Calculated properties

r2SCAN run on epsilon-Ag3Sn in Pmmn finished: elastic shear modulus = 26 GPa, Young modulus = 72 GPa [experimental value: Young's modulus = 75 GPa (nanoindentation)]
HSE06 run on hexagonal Al3 B1 S2 in P63/mmc finished: calculated band gap = 1.40 eV
rev-vdW-DF2 run on rhombohedral As2 Br2 Zn1 in R-3m finished: total magnetic moment per atom = 0.00 μB per atom
Boltzmann equation in the hybrid HSE06, with N's mass set to 3 run on chalcopyrite ZnGeN2, temperature: 300, mass of: N, mass: 3.0 finished: wave-like tunneling fraction of κL at 300 K from the HSE06 Boltzmann transport equation with one element's atomic mass altered = 0.33 %, Γ_4ph/Γ_total of heat-carrying modes (300 K, BTE, HSE06, modified mass for one element) = 2.2 %, median mean free path for heat conduction at 300 K from the phonon Boltzmann equation with HSE06 and a modified mass for one element = 415.0 nm, a-axis lattice thermal conductivity at 300 K (BTE, HSE06, atomic mass of one element modified) = 76.34 W/mK, κph,b (300 K, HSE06 BTE, modified mass for one atomic species) = 76.34 W/mK, c-axis lattice thermal conductivity κl at T = 300 K from Boltzmann transport with the HSE06 hybrid functional and a modified mass for one element = 88.99 W/mK
HSE06, with r2SCAN's spin-orbit correction run on orthorhombic SrSnO3 in Pnma, wavelength: 248, thickness: 2000, diameter: 50, bias: 3, gap: HSE06, bands: semilocal finished: calculated energy gap of the photodiode's absorbing layer = 3.54 eV
HSE06 run on AgInS2 in R-3m finished: calculated Eg (direct) = 2.13 eV, calculated band gap in the presence of spin-orbit coupling = 1.98 eV [experimental value: AgInS2 (chalcopyrite, I-42d): band gap = 1.9 eV; AgInS2 (phase not stated): band gap = 1.95 eV]
r2SCAN+D4 run on monoclinic Se7 Ti1 in P21/m finished: E_f = -0.44 eV/atom
r2SCAN run on triclinic Cs2 Ga1 Lu1 O4 in P1, (100) facet finished: γ_surf = 0.73 J m⁻²
HSE06 run on hexagonal As2 In2 Sr1 in P63/mmc finished: calculated band gap = 0.27 eV
r2SCAN run on cubic Y6Al2CH in Fm-3m finished: bulk elastic modulus = 64 GPa
HSE06 run on HgTe7 in P3121 finished: calculated band gap = 1.17 eV
r2SCAN run on tetragonal Si4 Ta1 W1 in P4/mmm, (101) facet finished: electron work function = 5.04 eV
r2SCAN, from the optical spectrum run on rhombohedral Al1 Zn1 in R-3m finished: ωp,intra = 10.44 eV
r2SCAN+DMFT at 600 K, paramagnetic, with an assumed rate for phonons run on cubic Ba1 Cr1 Mo1 O6 Sr1 in F-43m, double counting: following, bands: r2scan, kelvin: 600 finished: ρ(T = 600 K) calculated within DMFT = 462 μΩ-cm, S (DMFT, 600 K) = -30 μV/K
r2SCAN+rVV10 run on cubic Li1 S4 Sb4 Se4 in F-43m finished: current spin polarisation (positive for majority spin) = 0.00 %, r.m.s. velocity on the Fermi surface = 4.32 10⁵ m/s, ωp,min over all directions = 2.74 eV, electron mean free path–resistivity product λρ_0 = 29.6 10⁻¹⁶ Ω m², product of bulk resistivity and mean free path along the most favourable axis = 29.6 10⁻¹⁶ Ω m², ρλ along the worst axis = 29.6 10⁻¹⁶ Ω m²
r2SCAN run on orthorhombic Ca1 O6 Pt3 in Cmmm finished: calculated band gap = 0.31 eV
r2SCAN run on monoclinic As1 B1 O3 in Cc finished: bulk elastic modulus = 19 GPa
r2SCAN+rVV10 run on InS in P63/mmc finished: elastic shear modulus = 17 GPa, Young modulus = 43 GPa
derived from displacements and Berry phases for the dielectric response (r2SCAN+rVV10) run on orthorhombic Be1 F4 Fe1 in Cmcm finished: lowest IR-active phonon frequency = 101 cm⁻¹
r2SCAN+rVV10 run on rhombohedral Ca1 Ga2 S2 Te2 in R-3m, (0001) facet finished: γ_surf = 0.12 J m⁻²
r2SCAN run on cubic ordered W0.5Mo0.5Tc in Fm-3m finished: bulk elastic modulus = 308 GPa
SCAN run on rutile VO2 in P42/mnm finished: E_f = -2.65 eV/atom [experimental value: formation enthalpy = -713 kJ/mol (tetragonal)]
r2SCAN+U run on monoclinic Cu3 Ge1 Nb1 O11 Ta2 in C2/c finished: calculated Eg (direct) = 2.22 eV
HSE06+D3 run on tetragonal Bi6 Br4 O6 Te1 in I4/mmm (remark: relaxed again to a c axis 11% shorter than its try's, with a line 92% as strong at 131 cm⁻¹) finished: position of the strongest Raman peak above 50 cm⁻¹ (HSE06) = 69 cm⁻¹
r2SCAN run on hexagonal Ba3 Ga1 N3 in P63/m finished: average volume per atom = 22.9 Å3/atom
HSE06+D3 run on tetragonal Ag1 Al1 Ge1 Te4 in I-4 finished: calculated band gap = 0.73 eV
HSE06+D3 run on AlS in R3m finished: calculated Eg (direct) = 3.27 eV, crystal density = 2.35 g cm⁻³, energy above the convex hull of competing phases = 77 meV per atom
r2SCAN run on monoclinic Ga6 La4 O15 in Cm finished: E_f = -2.77 eV/atom
HSE06 run on rhombohedral Al3 Cr1 Mg2 S8 in R-3m (remark: without scattering by spins) finished: BTE-calculated a-axis lattice thermal conductivity κL at T = 300 K at the HSE06 level = 12.08 W/mK, lattice thermal conductivity along the b axis at 300 K from the Boltzmann transport equation with HSE06 = 12.08 W/mK, lattice thermal conductivity along the c axis at 300 K (BTE, HSE06) = 14.08 W/mK, isotopically pure mean κL at 300 K (HSE06, BTE) = 12.87 W/mK, HSE06 BTE lattice thermal conductivity κL in the best-conducting direction at 300 K = 14.08 W/mK
r2SCAN+rVV10 run on rhombohedral Ca1 Co2 Ni1 O6 in R-3 finished: total magnetic moment per atom = 0.00 μB per atom
HSE06 run on rhombohedral Bi2 Se4 Sr1 in R-3m finished: calculated band gap = 1.21 eV
Boltzmann equation in r2SCAN run on orthorhombic ordered Mg0.5Zn0.5O in Pmc21, temperature: 300 finished: average lattice thermal conductivity at 300 K from the Boltzmann transport equation with r2SCAN = 33.16 W/mK, lowest directional κL at 300 K (r2SCAN) = 28.2 W/mK, max/min LTC anisotropy at 300 K (DFT-r2SCAN + BTE) = 1.38, mean phonon Γ/ω at 300 K (r2SCAN BTE) = 0.83 %, off-diagonal fraction κOD/κL at 300 K (BTE, r2SCAN) = 0.50 %